compound & space group & case & experiment & theory & remark & result \\
\hline
Mg3Zn3Se4Te2 & P3m1, no. 156 & - & - & EV93 & - & computed minimum vertical band gap 1.365 eV \\
NaBaHgBi & F-43m, no. 216 & - & - & DFT-HSE06 & - & computed minimum vertical band gap 1.087 eV \\
brookite titanium dioxide & Pbca, no. 61 & +1.5% uniaxial strain along [100] & unstrained TiO2 (brookite, Pbca): band gap 3.0 eV & B3PW91 & - & computed minimum vertical band gap 4.022 eV \\
C2H9N4Te4P & Cc, no. 9 & at 2.5 GPa & - & HSE06+D3(BJ) & - & computed minimum vertical band gap 1.846 eV; hole effective mass (harmonic mean over directions) 0.807 m0 \\
C6H8B2Te4 & P-1, no. 2 & - & - & rVV10 & - & computed minimum vertical band gap 1.270 eV \\
tetragonal yttrium niobate & - & -2% biaxial strain in the (001) plane & unstrained YNbO4 (C2/c): optical gap 4.3 eV (luminescence excitation spectrum) & DFT-r2SCAN & - & computed minimum vertical band gap 4.604 eV \\
CdTeMoO6 & P-421m, no. 113 & +1% uniaxial strain along [110] & unstrained CdTeMoO6 (tetragonal, P-421m): band gap 3.59 eV & DFT-HSE06 & - & computed minimum vertical band gap 4.412 eV \\
C22H10Cl4N2 & P-1, no. 2 & - & - & r²SCAN+rVV10 & - & computed minimum vertical band gap 1.498 eV \\
Ga4BAs2Sb3 & Imm2, no. 44 & - & - & DFT-PBEsol & doubtful: the gap is so narrow that the bands may be crossed or inverted & computed minimum vertical band gap 0.107 eV \\
Ba4Sr3MgSi4 & Pm & - & - & r²SCAN0 & - & computed minimum vertical band gap 1.291 eV \\
MgBe2Zn3Te6 & P3m1, no. 156 & - & - & HSE12s & - & computed minimum vertical band gap 2.662 eV \\
GaBiV2O8 & P-1, no. 2 & - & - & DFT-HSE06 & - & computed minimum vertical band gap 3.092 eV \\
CaCdMo2O8 & I-4, no. 82 & on the lattice of SrCaMo2O8 & - & r²SCAN50 & - & computed minimum vertical band gap 7.430 eV; median energy of optical transitions 12.22 eV \\
Al5B2P2As5 & R3m, no. 160 & +3% biaxial strain in the (0001) plane, other dimensions held & - & DFT-HSE06 & - & computed minimum vertical band gap 0.971 eV \\
Ac2SeTeBr2 & P-3m1, no. 164 & - & - & M06-SX & - & computed minimum vertical band gap 1.262 eV; hole effective mass (harmonic mean over directions) 0.362 m0 \\
C14H12Br4 & P-1, no. 2 & at 1.5 GPa & - & HSE06+D3 & - & computed minimum vertical band gap 3.483 eV; hole effective mass (harmonic mean over directions) 1.365 m0 \\
GaAl3P2Sb2 & Amm2 & -3% uniaxial strain along [001], other dimensions held & - & DD-RSH-CAM & - & computed minimum vertical band gap 1.133 eV \\
Zr3Se5Te & R3, no. 146 & -1.5% biaxial strain in the (0001) plane & - & HSE06+D3(BJ) & - & computed minimum vertical band gap 1.452 eV \\
wurtzite zinc telluride & - & -1% uniaxial strain along [11-20] & ZnTe (P63mc): band gap 2.3 eV (nanostructure, micro-photoluminescence of single nanowires at room temperature); unstrained ZnTe (F-43m): hole mass 0.6 m_e (300 K) & HSE12s & - & computed minimum vertical band gap 2.292 eV; hole effective mass (harmonic mean over directions) 0.333 m0 \\
Pb2Mg2SSe3 & P4mm, no. 99 & +1.5% biaxial strain in the (110) plane & - & DFT-HSE06 & - & computed minimum vertical band gap 1.643 eV; energy relative to the unstrained structure 3.417 meV/atom; average in-plane stress (tensile positive) 1.426 GPa \\
zirconium trisulfide & P21/m, no. 11 & -2.25% uniaxial strain along [001] & unstrained ZrS3 (P21/m): hole mass 0.87 m_e (along b, nano-ARPES); unstrained ZrS3 (ZrSe3 type, P21/m): smallest direct gap 2.57 eV (single crystal, E perpendicular to b, optical absorption) & HSE06+D3 & - & computed minimum vertical band gap 2.058 eV; hole effective mass (harmonic mean over directions) 0.774 m0; energy relative to the unstrained structure 1.279 meV/atom; uniaxial normal stress (compression negative) -0.804 GPa \\
As2SSe2 & C2/m & at 2 GPa & - & MN12-SX & - & computed minimum vertical band gap 1.348 eV; median energy of optical transitions 3.440 eV \\
AlSiSb & P3m1 & -3% biaxial strain in the (11-20) plane & - & DFT-HSE06 & - & computed minimum vertical band gap 0.383 eV \\
RbLi2BrCl2 & Immm, no. 71 & -0.8% uniaxial strain along [010] & - & N12-SX & - & computed minimum vertical band gap 6.189 eV \\